{"formula": "PbSi5C2Ge4", "sg": "Cm", "xc": "DFT-PBE", "cell volume per atom [Å^3/atom]": 19.2}
{"formula": "WSnSSe3", "sg": "P3m1", "xc": "DFT-PBEsol", "theoretical band-gap energy [eV]": 0.00}
{"formula": "Ni3AgZn4 intermetallic", "sg": "Cmmm", "xc": "WC", "remark": "doubtful: it includes the strain energy of another functional's geometry", "formation energy from the elements [eV atom⁻¹]": -0.19}
{"formula": "SnGeSSe", "case": "nanosheet, uniaxial strain of +2% parallel to the shortest primitive vector", "xc": "DFT-PBEsol", "electron affinity (EA) [eV]": 3.76}
{"formula": "CsCl-type MgPd", "sg": "Pm-3m", "xc": "DFT-PBE", "cell volume per atom [Å^3/atom]": 16.6, "lab value": "volume = 15.19 Å³/atom (diffraction)"}
{"formula": "In6AlN7", "sg": "I-4m2", "xc": "PET-OMAD-S (machine-learned potential)", "lowest optical-branch frequency at the BZ center (negative for an imaginary mode) [1/cm]": 59.87}
{"formula": "alpha-SnSe", "sg": "Pnma", "xc": "B3PW91", "theoretical band-gap energy [eV]": 1.53, "lab value": "band gap = 0.92 eV (orthorhombic GeSe-type)"}
{"formula": "CsSnBrI2 perovskite", "sg": "P4/mmm", "case": "-1.5% biaxial strain in the (001) plane", "xc": "DFT-PBEsol", "⟨σ∥⟩ (tension positive) [GPa]": -0.792}
{"formula": "InS (indium sulfide)", "case": "nanosheet, ΔL/L0 = +1.5% along the in-plane direction orthogonal to a shortest lattice vector, other dimensions clamped", "xc": "DFT-PBE", "electron affinity (EA) [eV]": 4.75}
{"formula": "HgZn3Te4", "sg": "P3m1", "xc": "DFT-PBE", "remark": "doubtful: the gap is so narrow that the bands may be inverted", "direction-averaged hole mass mh (harmonic mean) [m_e]": 0.105}
{"formula": "Eu2SnTiO6", "sg": "P4/mmm", "xc": "hybrid DFT (HSE06)", "largest on-site spin moment [Bohr magnetons]": 6.700}
{"formula": "Al6ScInN8", "sg": "R-3m", "xc": "SevenNet-0+D3(BJ) (machine-learned potential)", "compression modulus [GPa]": 222}
{"formula": "Zn3STe2", "sg": "P-3m1", "xc": "PET-OMAD-S (machine-learned potential)", "elastic stiffness constant C44 [GPa]": 35.76}
{"formula": "SmCe", "sg": "P4/mmm", "xc": "DFT-PBEsol", "crystal density [g/cm³]": 8.888, "⟨dNN⟩ [angstrom]": 3.331, "cell length a [angstrom]": 3.331, "lattice parameter c [angstrom]": 4.893, "average nearest-neighbor distance at the 12-coordinate Ce site [angstrom]": 3.374}
{"formula": "TaTi3Ge4Si4", "sg": "C2", "xc": "PET-OMat-S (machine-learned potential)", "arithmetic mean of the Voigt and Reuss shear moduli [GPa]": 95.12, "VRH-averaged elastic modulus E [GPa]": 231.0, "Poisson's ratio (Voigt–Reuss–Hill average)": 0.214, "polycrystalline longitudinal sound velocity [km/s]": 6.295, "vt (polycrystal) [km/s]": 3.797, "elastic Debye temperature θD [K]": 503.9}
{"formula": "1T-SnSSe", "xc": "GW (G₀W₀@PBE)", "theoretical direct band gap [eV]": 1.816}